First-principles data

Cs₃Nb₄S₈ (P6̄) / DFT-r2SCAN / formation energy: -1.39 eV/atom
YSF (P63/mmc) / DFT-PBE / theoretical band gap: 2.58 eV
Cs₂CaMnF₆ (P4/mmm) / r²SCAN+U / density: 4.54 g/cm³
lithium yttrium bromide (C2/c) / r²SCAN+rVV10 / volume: 25.5 Å³/atom
Pb2NiMoO6 (Fm-3m) / r²SCAN+rVV10 / largest atomic moment: 1.65 μB / magnetisation: 0.00 T / lead of parallel spins over the best other order: -33 meV per magnetic atom
Cs₂CuVCl₆ (P3̄m1) / r²SCAN+U+rVV10 / density: 3.78 g/cm³ / energy above competing phases: -17 meV/atom
Rb₂SeBr₆ (Fm3̄m), start: r²SCAN / GW (G₀W₀@r²SCAN) / theoretical band gap: 2.99 eV
Ca₄As₃ (I4̄3d), no spin / DFT-PBE / formation energy: -1.13 eV/atom
RhPdAg₂Cd₄ (P4/mmm) / r²SCAN+rVV10 / volume: 17.4 Å³/atom
Ni3CoMn4Te4 (P-43m) / DFT-PBE / net magnetic moment: 1.58 μB/atom
Li₃Ni₄Al₉ (Pm3̄m) / DFT-PBE / formation energy: -0.39 eV/atom
FeNbI₆ (C2) / r²SCAN+U+rVV10 (remark: the magnetic order is undecided) / largest atomic moment: 3.59 μB / magnetisation: 0.00 T / lead of parallel spins over the best other order: -6 meV per magnetic atom
barium carbonate (R3m) / DFT-PBE / net magnetic moment: 0.00 μB/atom
Cs8Te3 (Pm-3m) / DFT-PBE / formation energy: -0.81 eV/atom
2H delafossite copper aluminum oxide / DFT-r2SCAN / bulk modulus: 188 GPa; vs measured: CuAlO2 (R-3m): bulk modulus 200 GPa (high-pressure X-ray diffraction)
NaSbSe2 (P-1) / DFT-r2SCAN / volume: 26.5 Å³/atom